## CuNbHf (P4/nmm, no. 129)
HSE06 results
ΔE$_f$: -0.09 eV atom⁻¹

## PtMnH$_6$ (R$\bar{3}$, no. 148)
r2SCAN+rVV10 results
remark: doubtful: it includes the strain energy of another functional's geometry
ΔE$_f$: -0.03 eV atom⁻¹

## ZnAgLaAs$_2$ (P3m1, no. 156)
MS2 results
remark: doubtful: it includes the strain energy of another functional's geometry
ΔE$_f$: -0.69 eV atom⁻¹

## trigonal In4GaAlP6 (P3m1, No. 156)
r²SCAN results
remark: doubtful: two programs disagree under PBEsol
ΔE$_f$: -0.43 eV atom⁻¹

## AgRbF$_5$ (C2/m, no. 12)
PET-MAD-S 1.6 (machine-learned potential) results
ΔE$_f$: -1.70 eV atom⁻¹

## Cs$_5$H$_3$F$_2$ (C2/m, no. 12)
r2SCAN+SOC results
remark: doubtful: it includes the strain energy of another functional's geometry
ΔE$_f$: -1.30 eV atom⁻¹

## VIr3 (Pm-3m)
RPA@r2SCAN results
ΔE$_f$: -0.53 eV atom⁻¹

## Al$_3$Pt$_2$ (P$\bar{3}$m1, no. 164)
MACE-MPA-0 (machine-learned potential) results
ΔE$_f$: -0.99 eV atom⁻¹
lab value: formation enthalpy = -475 kJ/mol (quoted from the de Boer and Pretorius compilations)